Simulation summary

crystal & symmetry & system & experimental value & method & remark & result \\
\hline
RuIr$_3$Co & #12 & - & - & DFT-HSE06 & - & net moment 0.53 μB per atom \\
Nb$_4$VTl & #38 & - & - & HISS+SOC & - & calculated band gap 0.00 eV \\
rhombohedral BiFeO$_3$ & - & Pt$_\text{Bi}$, on 1 of 8 sublattice sites & - & r²SCAN+rVV10 & - & net spin moment of the cell 1 μB; largest spin moment on one atom 3.864 μB \\
Pd$_2$CuSn & #123 & V$_\text{Pd}$ (q = 0) (next to 4 Cu, 4 Pd and 4 Sn), 32-atom supercell & - & MS0 & - & density of states within about 0.4 eV of the Fermi level 0.457 states/eV per atom \\
palmierite-type Sr$_3$V$_2$O$_8$ & - & - & volume 14.10 Å³/atom (diffraction) & DFT-r2SCAN & - & volume 14.1 Å³ per atom \\
Ti4RuAg & P4/mmm & (110) surface, 4.2 Å film & - & mBEEF & - & calculated band gap 0.00 eV \\
HfZrN & #156 & - & - & mBEEF & - & density of states within about 0.2 eV of the Fermi level 0.818 states/eV per atom; mean Fermi velocity 2.952 10⁵ m/s \\
CsBaTeF & #129 & - & - & SevenNet-0 (machine-learned potential) & doubtful: it relaxed to a cell whose proportions differ from the given one's by over 8% & elastic constant C11 35.19 GPa; elastic constant C12 16.40 GPa; elastic constant C13 23.57 GPa; elastic constant C33 64.74 GPa; elastic constant C44 -0.47 GPa \\
CoC$_4$N$_2$H$_4$Cl$_2$ & #65 & nanosheet, 2 monolayers & - & DFT-r2SCAN & - & largest spin moment on one atom 2.594 μB \\
Pb$_7$S$_2$Se$_2$Te$_3$ & #2 & Se$_\text{Te}$ (q = 0) (site 2 of 2), 28-atom supercell & - & HISS & - & calculated widest gap near the Fermi level 1.055 eV; calculated gap between filled and empty levels 1.055 eV \\
SmScGe & #139 & - & - & DFT-r2SCAN & - & calculated band gap 0.00 eV \\
Sr$_2$AgCu$_3$P$_4$ & #115 & V$_\text{P}$ (q = 0) (site 2 of 3), 30-atom simulation cell, with respect to the elemental phases & - & DFT-r2SCAN & - & defect formation energy 0.13 eV \\
MgTi$_4$N$_5$ & #71 & V$_\text{N}$ (q = 0) (site 2 of 3), 50-atom simulation cell, with respect to the elemental phases & - & DFT-r2SCAN & - & defect formation energy 3.32 eV \\
HfNbCSn & #164 & - & - & DFT-PBEsol & - & density of states within about 0.2 eV of the Fermi level 0.350 states/eV per atom; shear modulus (Hill average) 94.98 GPa; Young's modulus (Hill average) 238.5 GPa; elastic constant C11 270.4 GPa; elastic constant C12 90.40 GPa; elastic constant C13 116.6 GPa \\
Ir$_3$Rh(100) & #139 & 5.7-Å-thick slab & - & DFT-r2SCAN & - & work function 5.34 eV \\
SiS$_2$ & #14 & In$_\text{Si}$, on 1 of 12 sublattice sites & - & r²SCAN+D4 & - & net spin moment of the cell 1 μB; largest spin moment on one atom 0.159 μB \\
Fe3Co & I4/mmm & neutral Co-on-Fe antisite (site 3 of 3), 32-atom cell & - & DFT-PBEsol & - & mean outward shift of the defect site's first shell of neighbours 0.000 Å; largest shift of a host atom 0.002 Å \\
NiO & #166 & - & band gap 3.5 eV (4 K, optical reflectivity), ordered moment 2 μB (rhombohedral, for Ni, neutron diffraction) & M08-HX & - & calculated widest gap near the Fermi level 9.094 eV; calculated gap between filled and empty levels 9.094 eV; largest spin moment on one atom 1.706 μB \\
W$_2$RuCuAl$_4$ & #25 & V$_\text{Cu}$ (q = 0), 32-atom supercell & - & DFT-HSE06 & - & density of states within about 0.4 eV of the Fermi level 0.375 states/eV per atom \\
layered LiRhO$_2$ & #166 & - & - & N12-SX & - & calculated band gap 3.58 eV \\
Cs2CoS2F & P-3m1 & neutral S vacancy, 24-atom cell & - & r²SCAN+rVV10 & doubtful & calculated widest gap near the Fermi level 0.420 eV; calculated gap between filled and empty levels 0.072 eV \\
SiC$_2$N$_4$ & #224 & Sn$_\text{Si}$, 12.5% Sn substitution & - & DFT-HSE06 & doubtful: the cell isn't fully relaxed & calculated widest gap near the Fermi level 4.726 eV; calculated gap between filled and empty levels 4.726 eV \\
Yb$_3$Pt$_4$ & #148 & Au$_\text{Pt}$ (site 1 of 3), on 1 of 16 sublattice sites & - & DFT-r2SCAN & doubtful & lattice constant a 13.12 Å; lattice constant c 5.638 Å; mean distance from the doped site to its 8 nearest neighbours 2.881 Å; change in volume per atom 0.678 % \\
Na$_3$Ca$_3$AlP$_4$ & #186 & Sb$_\text{P}$ (4-fold site), on 1 of 16 sublattice sites & - & DFT-PBEsol & - & substitution energy 0.47 eV \\
V$_3$B$_3$C(001) & #63 & 7.4-Å-thick slab & - & HSEsol & - & calculated band gap 0.00 eV \\
TaCo2Ga & Fm-3m & - & - & DFT-HSE06 & - & calculated band gap 0.00 eV \\
LaCuS$_2$(100) & #62 & 14.3-Å-thick slab & - & DFT-HSE06 & - & mean distance to the nearest neighbour 2.437 Å; distance between the film's outermost nuclei 12.88 Å; shortest distance between two atoms 2.297 Å \\
A15 Mo$_3$Ge & - & Co$_\text{Mo}$, on 1 of 24 sublattice sites & - & r²SCAN+rVV10 & doubtful & net spin moment of the cell 2.307 μB \\
Zr$_4$CoIrPt$_2$Cu$_4$Al$_4$ & #121 & - & - & optB86b-vdW & - & density of states within about 0.4 eV of the Fermi level 0.543 states/eV per atom \\
InAl$_2$As$_3$ & #9 & - & - & SOGGA & doubtful & mean electronic relative permittivity 11.18; long-wavelength refractive index (mean over directions) 3.344 \\
In4N3As & P3m1 & neutral N vacancy (site 2 of 3), 32-atom cell, from the pure elements & - & DFT (LDA) & doubtful: it includes the strain energy of another functional's geometry & defect formation energy 1.75 eV \\
Y$_3$Co$_2$Ni(110) & #123 & 7.0-Å-thick slab & - & DFT-HSE06 & - & work function 3.60 eV \\